PBEsol predicts that the (0001) surface of Cu3Sn [P63/mmc] (6.4 Å film) has a surface energy γ of 1.16 J m-2.

revPBE predicts that the (111) face of cubic Ti₃Sn [Pm3̄m] (7.2 Å film) has a D(E) averaged from about 0.2 eV below to about 0.2 eV above EF of 1.649 states/eV per atom.

PBEsol gives a neutral hydrogen interstitial defect (Hᵢ) in hexagonal TaNbCo₆ [P6̄m2] (24-atom cell, from the pure elements) an energy of formation of -0.34 eV.

PBE gives the (001) face of rock-salt zinc oxide (6.5 Å film) an average nearest-neighbor distance of 2.151 Å, a slab thickness between the outermost nuclei of 4.355 Å and a shortest interatomic distance d_min of 2.133 Å.

revPBE gives Ge4S2TeSe [Pc] a CBM effective mass of 0.31 m0.

r2SCAN gives the (010) face of monoclinic HfCoNiSi₂ [C2/m] (3.7 Å film) (remark: doubtful) a D(E) averaged from about 0.2 eV below to about 0.2 eV above EF of 0.698 states/eV per atom.

PBE predicts that a tin atom occupying an aluminum lattice site (Sn_Al) in hexagonal Zr₄CdAlC₂ [P6̄m2] (under -0.75% of biaxial strain in the (0001) plane, 1 in 4) has a cell length a of 3.296 Å, a c-axis length of 15.11 Å, a mean dopant-site bond length (CN = 12) of 3.191 Å and a ΔV_atom/V_atom of 0.217 %.

As measured, TiO2 (rutile, P42/mnm) has a density of 4.25 g/cm³ (synthetic). PBE predicts that orthorhombic titanium dioxide [Pnma] has a cell length a of 5.979 Å, a b of 3.773 Å, a c-axis length of 9.069 Å, a ρ of 2.592 g/cm3, an average nearest-neighbor distance of 1.843 Å and a shortest interatomic distance d_min of 1.787 Å.

LDA gives the (010) face of monoclinic Al₄AsSb₃ [Cm] (10.7 Å film) (remark: doubtful: it includes the strain energy of another functional's geometry) a surface energy γ of 0.73 J m-2.

PBE+D3(BJ) predicts that an ultrathin sheet of 14H-cadmium iodide (3 layers) has an average nearest-neighbor distance of 3.002 Å, a vertical distance between the top and bottom atoms of 17.20 Å and an average layer-to-layer distance of 6.861 Å.

PBEsol gives orthorhombic K₃Na₂Cl₅ [Immm] a cell volume per atom of 27.1 Å³/atom.

PBE predicts that the (101) face of tetragonal dizirconium silicide [I4/mcm] (4.1 Å film) (remark: doubtful: it includes the strain energy of another functional's geometry) has a surface energy γ of 2.05 J m-2.

LAK predicts that the (010) face of orthorhombic silver copper sulfide [Cmcm] (10.3 Å film) has a valence band maximum below the vacuum level of 4.92 eV.

When Mo0.25W0.75S2 (alloy, P63/mmc) is measured, the band gap is 2.27 eV (1 layer, 300 K, scanning tunnelling spectroscopy). HSE06 gives orthorhombic W₃MoS₈ [Pmm2] a calculated largest eigenvalue gap in the neighborhood of the Fermi level of 1.385 eV and a calculated HOMO-LUMO gap of 1.385 eV.

Measurements on AlN (P63mc) find an ionisation energy of 9.5 eV (air-exposed epitaxial film, unchanged after sputter and anneal, synchrotron ARUPS). SCAN gives the (101̄0) face of aluminum nitride (10.8 Å film) a valence band maximum below the vacuum level of 5.88 eV.

r2SCAN gives the (101̄0) face of wurtzite copper(I) chloride [P6₃mc] (13.2 Å film) (remark: doubtful: the cells may differ in a second way, such as a distortion that only some of them made, so their differences needn't come from the stated change) an average nearest-neighbor distance of 2.264 Å, a slab thickness between the outermost nuclei of 11.06 Å and a shortest interatomic distance d_min of 2.237 Å.

PBE+D3(BJ) predicts that an ultrathin sheet of rhombohedral CuScAsCl [R3m] (2 layers) has a D(E) averaged from about 0.2 eV below to about 0.2 eV above EF of 0.939 states/eV per atom.

Measurements on KI (Fm-3m) find a surface energy of 0.139 J/m² ((001) face, extrapolated to 0 K, cleavage or contact angle). r²SCAN+D4 gives the (110) face of CsCl-type potassium iodide (12.3 Å film) (remark: doubtful: it includes the strain energy of another functional's geometry) a surface energy γ of 0.19 J m-2.

PBE predicts that monoclinic Ta₂WPtSi₂Ge₂ [Pm] has a D(E) averaged from about 0.4 eV below to about 0.4 eV above EF of 0.610 states/eV per atom.

revPBE predicts that a neutral lithium vacancy defect (Vac_Li) (14-fold site) in monoclinic LiH₂N [C2] (32-atom cell, from the pure elements) has an energy of formation of 3.09 eV.

SevenNet-l3i5 (machine-learned potential) predicts that LaZnPt4 [Cmmm] has a formation energy from the elements of -0.82 eV atom⁻¹.

PBEsol predicts that AlGaB2N4 [Amm2] has a reciprocal of the direction-averaged inverse hole effective mass of 0.618 m0, a Hill-averaged shear modulus GH of 179.3 GPa, a Young's modulus (Voigt–Reuss–Hill average) of 439.4 GPa, a max. Γ phonon freq. (computed cell) of 939.8 1/cm, an AlB₃N₄–AlGa₃N₄ mixing energy (Amm2 endmembers as reference) of 125.4 meV atom⁻¹ and a ν (Hill average) of 0.225.

PBE predicts that orthorhombic CdZnSiS₄ [Imma] (remark: doubtful) has a one-third of the trace of the high-frequency dielectric tensor of 7.821 and a directionally averaged long-wavelength refractive index of 2.797.

HSE06 gives the (100) face of tetragonal Pb₃SSeTe [I4mm] (8.7 Å film) a conduction band minimum below the vacuum level of 3.73 eV.

PBEsol gives monoclinic Ni₃Sn₂Bi₂ [C2/m] a cell volume per atom of 18.9 Å³/atom.

LDA predicts that the (100) face of D0a NbNi₃ (4.2 Å film) has a D(E) averaged from about 0.2 eV below to about 0.2 eV above EF of 0.927 states/eV per atom.

HSE06@PBE predicts that the (11-20) surface of HgZnS2 [P3m1] (3.9 Å film) has a valence band maximum below the vacuum level of 6.80 eV.

PBEsol gives a film, in (111) orientation, of gold (about 12 Å thick, with Pd for the outermost Au) (remark: doubtful) a D(E) averaged from about 0.2 eV below to about 0.2 eV above EF of 0.585 states/eV per atom.

PBEsol gives a neutral selenium vacancy defect (Vac_Se) in orthorhombic titanium monoselenide [Pnma] (32-atom cell) a D(E) averaged from about 0.4 eV below to about 0.4 eV above EF of 0.670 states/eV per atom.

As measured, GaN (F-43m) has a band gap of 3.3 eV (cubic). AM05 predicts that zinc-blende gallium nitride [F4̄3m] has a calculated Eg of 1.69 eV.

PBE+D2 predicts that an ultrathin sheet of 1T-cobalt ditelluride (1 layer) has a cleavage energy of 0.80 J m-2.

PBE gives triclinic Mg₂H₄MoWO₁₀ [P1] a ρ of 3.692 g/cm3, an average nearest-neighbor distance of 1.547 Å, a cell length a of 5.753 Å, a b of 5.885 Å, a c-axis length of 7.007 Å and a mean interatomic distance between molybdenum and its 4 nearest neighbouring atoms of 1.781 Å.